LiI (space group P63mc) by optB88-vdW → volume 33 A^3/atom; vs measured: LiI (Fm-3m): volume = 27.00 Å³/atom (diffraction)
NbTaS₄ (space group R3m, #160), at 1.5 GPa by PBE+D3(BJ) → volume 18 A^3/atom
Ag3HBr2 (space group P-3m1) by SevenNet-0 (machine-learned potential) → volume 20 A^3/atom
TiNi₁₅Al₄ (space group P4/mmm, #123) by PBE → volume 11 A^3/atom